Computed values

DFT (PBE) predicts that elpasolite K2NaAlF6 (under biaxial strain of -2% in the (111) plane) has a V/N of 14 Å³ per atom. Measurements on unstrained K2NaAlF6 (Fm-3m) find a volume of 13.36 Å³/atom (diffraction).
PBE+D3(BJ) predicts that CuAlO2 (P4/mmm) has a V/N of 10 Å³ per atom. As measured, CuAlO2 (R-3m) has a volume of 10.04 Å³/atom (diffraction).